* β-TaNO (space group P21/c), under biaxial strain of +1.6% in the (010) plane: DFT-r2SCAN strain-induced change in total energy 8.888 meV per atom, mean in-plane normal stress in the tension-positive convention 8.163 GPa
* In4N3P (space group Pm): PET-OMat-S (machine-learned potential) lowest zone-center optical phonon frequency (negative if imaginary) 62.36 cm-1
* corundum-type V2O3 (space group R-3c), +1.6% uniaxial strain along [0001]: DFT-HSE06 (remark: doubtful) computed energy band gap 1.1 eV [measured: unstrained V2O3 (monoclinic, antiferromagnetic insulator, C2/c): band gap 0.75 eV (single crystal, optical conductivity)]
* Zn4SSeTe2 (space group Amm2): PET-OMat-S (machine-learned potential) Voigt–Reuss–Hill shear modulus 24.60 GPa, Young's modulus (Voigt–Reuss–Hill average) 63.51 GPa, polycrystalline Poisson's ratio ν (Hill average) 0.291, longitudinal wave speed cL in a polycrystal 4.049 km s⁻¹, speed of sound (shear waves, polycrystal) 2.199 km s⁻¹, Debye temperature ΘD from the average sound velocity 247.8 K
* InGa2AlSb4 (space group P-42m), +2% biaxial strain in the (001) plane: DFT-PBEsol strain-induced change in total energy 4.795 meV per atom, mean in-plane normal stress in the tension-positive convention 1.280 GPa
* Ni2InF8 (space group C2/m), using the Pd2InF8 cell parameters: r2SCAN+rVV10 magnetization M 0.5 μB/atom
* Ag2AsPN4 (space group I-4): DFT-HSE06 compression modulus 169 GPa
* Ag2Ga3Al3 (space group R32): DFT-HSE06 lowest zone-center optical phonon frequency (negative if imaginary) 53.02 cm-1
* Zr2CoSi2 (space group C2/m), uniaxial strain ∥ [100]: -1%: AM05 D(E) averaged from about 0.2 eV below to about 0.2 eV above EF 0.711 states/eV per atom
* CaGa2SiN4 (space group I-42m), at 3 GPa: DFT-r2SCAN (remark: without LO-TO splitting) ω_max(Γ) 852 cm-1
* cubic ReO3 (space group Pm-3m): DFT (LDA) computed energy band gap 0.0 eV [measured: band gap 0 eV (metallic, no gap)]
* NbWSe2Te2 (space group P-6m2): r2SCAN+rVV10 (remark: without LO-TO splitting) ω_max(Γ) 289 cm-1
* ZrNi2P2 (space group I4/mmm): BEEF-vdW volume per atom 13 A^3/atom
* zinc blende BeSe (space group F-43m), under biaxial strain of +2.4% in the (111) plane: DFT-r2SCAN (remark: without LO-TO splitting) ω_max(Γ) 487 cm-1 [measured: BeSe (F-43m): highest zone-centre phonon 501 cm⁻¹ (film, Raman scattering)]
* Zr2CuAs4 (space group P-4m2), (001) plane strained biaxially by +1.5%, remaining dimensions unchanged: DFT-r2SCAN lowest zone-center optical phonon frequency (negative if imaginary) 80.23 cm-1
* TiNb2Ru3 (space group P4/mmm): LAK D(E) averaged from about 0.2 eV below to about 0.2 eV above EF 1.001 states/eV per atom
* MgYAg2 (space group Fm-3m): LAK D(E) averaged from about 0.2 eV below to about 0.2 eV above EF 0.730 states/eV per atom, Fermi velocity averaged over the Fermi surface 5.087 10⁵ m/s
* CdSnAsSb (space group R3m), +4.5% strain along [0001], no Poisson relaxation: DFT-r2SCAN mean nearest-neighbor separation 2.686 angstrom, shortest As–X distance (X in the first shell) 2.605 angstrom, longest center-to-vertex distance in the As coordination polyhedron 2.636 angstrom
* Ge4SnSSe4 (space group R3m), +1.5% uniaxial strain along [1-100]: DFT-r2SCAN computed energy band gap 0.4 eV
* LaLu3S4F4 (space group Imm2): DFT (LDA) (remark: doubtful: it includes the strain energy of another functional's geometry) mixing energy relative to LaSF and LuSF in the P63/mmc structure 20.20 meV per atom
* CoNi2Cu (space group R-3m): EAM (force field) Voigt–Reuss–Hill shear modulus 74.51 GPa, Young's modulus (Voigt–Reuss–Hill average) 193.6 GPa, elastic modulus C11 287.3 GPa, elastic modulus C12 111.5 GPa, elastic modulus C13 86.44 GPa, elastic modulus C33 302.0 GPa
* α-Bi2SeO5, under biaxial strain of +4.5% in the (001) plane: M06-HF computed minimum direct band gap 10.58 eV
* CdZn5STe4Se (space group Cm): Stillinger-Weber (force field) Voigt–Reuss–Hill shear modulus 27.28 GPa, Young's modulus (Voigt–Reuss–Hill average) 72.17 GPa, highest Γ-point phonon frequency of the simulation cell 409.5 cm-1, mixing energy relative to CdZn5SSe5 and CdZn5STe5 in the Cm structure 11.85 meV per atom, polycrystalline Poisson's ratio ν (Hill average) 0.323, longitudinal wave speed cL in a polycrystal 4.361 km s⁻¹
* ScPd2Cu (space group I4/mmm): DFT-r2SCAN mass density 8.801 g/cc, mean nearest-neighbor separation 2.737 angstrom, unit-cell edge length a 4.067 angstrom, unit cell dimension c 7.330 angstrom, average of the 12 shortest interatomic distances from the Sc site 2.784 angstrom